Calculated properties

Within HSE06, a sheet of ZrTiS6 (+4.5% biaxial strain in its plane) is found to have a calculated energy band gap of 1.7 eV.
Within PBEsol, monoclinic Ga4SbP3As2 (space group Cm) (under biaxial strain of +2% in the (001) plane) (remark: doubtful: the gap is so narrow that the bands may be crossed or inverted) is found to have a calculated energy band gap of 0.1 eV.
Within AM05, monoclinic BiGaS3 (space group P2_1/m) is found to have a calculated energy band gap of 1.2 eV.
Within r2SCAN, Pb2GeGa5 (space group P3m1) (on the lattice of Sn2GeGa5) is found to have a calculated energy band gap of 0.0 eV.
monoclinic Cu2InGaO4 (space group C2/m) (external pressure of 2.5 GPa) was studied in PBE0, where its calculated energy band gap equals 2.7 eV.
Within PBEsol, cubic SnZrO3 (space group Pm-3m) is found to have a calculated energy band gap of 1.7 eV.
orthorhombic Ba2ZnSb2 (space group Ibam) (under biaxial strain of +0.5% in the (001) plane) was studied in PBEsol, where its calculated energy band gap equals 0.3 eV.
Within PBEsol, orthorhombic Ni2GeSi (space group Pmn2_1) is found to have a calculated energy band gap of 0.0 eV.
Within LAK, KBi2 (space group Fd-3m) is found to have a calculated energy band gap of 0.0 eV. Measurements on it find a band gap of 0 eV (a metal, no gap).
Within r2SCAN0, cubic PbTiO3 (space group Pm-3m) is found to have a calculated energy band gap of 3.7 eV.
Within PW91, LaRhAs (space group I41md) is found to have a calculated energy band gap of 0.0 eV.
InAl2Sb3 (space group I-4m2) was studied in PBEsol, where its calculated energy band gap equals 0.9 eV.
rhombohedral Si5Ge3Sn2 (space group R3m) was studied in r2SCAN+rVV10, where its calculated energy band gap equals 0.0 eV.
trigonal TaWS2Se2 (space group P3m1) (under biaxial strain of -0.75% in the (0001) plane) was studied in r2SCAN, where its calculated energy band gap equals 0.0 eV.
A free-standing 2D crystal of WSeTe was studied in LAK, where its calculated energy band gap equals 1.3 eV.
Within PBE, tetragonal Li4In2SbAs (space group P4/mmm) is found to have a calculated energy band gap of 0.0 eV.
Within PBE, rhombohedral TaCo3 (space group R-3m) (under uniaxial strain of +3% in the [0001] direction) is found to have a calculated energy band gap of 0.0 eV.
Within PBE, Cu8SbAs3 (space group Amm2) (+0.5% biaxial strain in the (010) plane) is found to have a calculated energy band gap of 0.0 eV.
Within r2SCAN, tetragonal HZO (HfZrO4) (space group P-4m2) is found to have a calculated energy band gap of 4.8 eV.
Within HSE06@PBE, trigonal GaAl2N3 (space group P-3m1) (under biaxial strain of +1.2% in the (10-10) plane) is found to have a calculated energy band gap of 3.9 eV. In the lab, GaAl2N3 (alloy, P63mc) shows a band gap of 4.87 eV (film, optical transmittance and reflectance).
TaNb3 (space group Fm-3m) (-2% biaxial strain in the (001) plane) was studied in PW91, where its calculated energy band gap equals 0.0 eV.
Within PBE+D3(BJ), In3GaSe2S2 (space group R3m) (+1% biaxial strain in the (0001) plane) is found to have a calculated energy band gap of 0.4 eV.
monoclinic Ga3AlN4 (space group Cm) (under biaxial strain of +1% in the (100) plane) was studied in HSE06@PBE, where its calculated energy band gap equals 3.3 eV. Measurements on Al0.25Ga0.75N (alloy) find an optical gap of 4.2 eV (film, nanostructure, 10 K, approximate absorption edge, waveguide layer in GaN quantum dot heterostructure, photoluminescence excitation).
orthorhombic Ag3CuIn8 (space group C222) (under uniaxial strain of -2.4% in the [100] direction) was studied in LAK, where its calculated energy band gap equals 0.0 eV.
Within PBEsol, cubic Cs2NaAlCl6 (space group Fm-3m) (under biaxial strain of -1% in the (001) plane) is found to have a calculated energy band gap of 4.1 eV.
Within LAK, rhombohedral MgAg (space group R-3m) is found to have a calculated energy band gap of 0.0 eV. In the lab, MgAg (Pm-3m) shows a band gap of 0 eV (metallic, no gap).
Within GW (G0W0@PBE), tetragonal GeSi5 (space group I-4m2) (under biaxial strain of -1.5% in the (110) plane) (remark: doubtful: the step to a band edge, which was taken from another method's bands, may not hold here) is found to have a calculated energy band gap of 0.9 eV.
rhombohedral Li4Cr3NiO8 (space group R-3m) was studied in LDA (remark: not the ground state), where its calculated energy band gap equals 0.0 eV.
Within revPBE, CaCNBi (space group R3m) (remark: doubtful: it relaxed to a cell whose proportions differ from the given one's by over 8%) is found to have a calculated energy band gap of 1.3 eV.
Within PBE, hexagonal CaMg9Co2 (space group P6/mmm) (under uniaxial strain of -0.8% in the [1-100] direction) is found to have a calculated energy band gap of 0.0 eV.
Within LAK, GaPNSb (space group P3m1) (on the lattice of GaBNSb) is found to have a calculated energy band gap of 0.0 eV.
Within PBEsol, CdZn5S6 (space group P3m1) is found to have a calculated energy band gap of 1.6 eV.